Al4P2AsSb [Pmm2], at 8 GPa by CHGNet 0.3.0+D3(BJ) (machine-learned potential) (remark: doubtful: it relaxed to a cell whose proportions differ from the given one's by over 8%) -> V/N 20.4 Å^3/atom
rhombohedral Sb [No. 166], -1% uniaxial strain along [11-20] by GGA-PBEsol -> V/N 29.8 Å^3/atom [observed: unstrained Sb (R-3m): volume = 29.96 Å³/atom (4 K, diffraction)]
Be$_{12}$Co [No. 139] by WC -> V/N 7.8 Å^3/atom
CrMnO4 [Cmmm] by MACE-MPA-0 (machine-learned potential) -> V/N 9.9 Å^3/atom [observed: CrMnO4 (Cmcm): volume = 12.84 Å³/atom (298 K, diffraction)]